Calculated properties

PET-OMAD-S (machine-learned potential) predicts that Pb5SnS3Te3 (P3m1, #156) (+1.2% uniaxial strain along [0001]) has a V/N of 29.1 Å³ per atom.

PET-OMat-S (machine-learned potential) gives CdZn3Se4 (P-4m2, #115) a V/N of 25.1 Å³ per atom.

MS0 predicts that MgCdCu3Sn (P63mc, #186) has a V/N of 15.9 Å³ per atom.

B1WC gives AgBC4N4 (P-43m) (at 6 GPa) a V/N of 16.7 Å³ per atom.

HISS predicts that BaSr3Pt4Te4 (C2/m) (-1% uniaxial strain along [010]) has a V/N of 26.9 Å³ per atom.

rigid-ion Morse (force field) predicts that wadsleyite (Mg2SiO4) (Imma) (+1.2% biaxial strain in the (001) plane) has a V/N of 10.0 Å³ per atom. When unstrained Mg2SiO4 (Imma) is measured, the volume is 9.61 Å³/atom (diffraction).

MACE-MPA-0 (machine-learned potential) predicts that HfFeRhIn (P4/nmm, #129) has a V/N of 16.1 Å³ per atom.

r2SCAN+D3(BJ) gives MoW3S8 (Imm2, #44) (-1.5% uniaxial strain along [100]) a V/N of 17.8 Å³ per atom.

DFT-r2SCAN predicts that NiAuIn (Imma, #74) has a V/N of 18.3 Å³ per atom.

EAM (force field) predicts that W7Co6 (R-3m, #166) (+2.4% biaxial strain in the (10-10) plane) has a V/N of 14.5 Å³ per atom.

PET-OMat-S (machine-learned potential) predicts that PbGe3Te4 (R3m, #160) has a V/N of 31.2 Å³ per atom.

SevenNet-0 (machine-learned potential) gives Pb2SnS3 (Pmmn) a V/N of 26.9 Å³ per atom.

DFT-r2SCAN gives Hg2Cd3Te5 (R3m, #160) (+1% biaxial strain in the (11-20) plane) a V/N of 35.8 Å³ per atom.

DFT-r2SCAN predicts that ScAuPd4 (F-43m, #216) has a V/N of 16.6 Å³ per atom.

rev-vdW-DF2 predicts that W2VS4Se2 (P3m1) (spins alternating (10-10) planes) has a V/N of 19.1 Å³ per atom.

DFT-r2SCAN predicts that La4Pd5In (P4/mmm, #123) has a V/N of 23.3 Å³ per atom.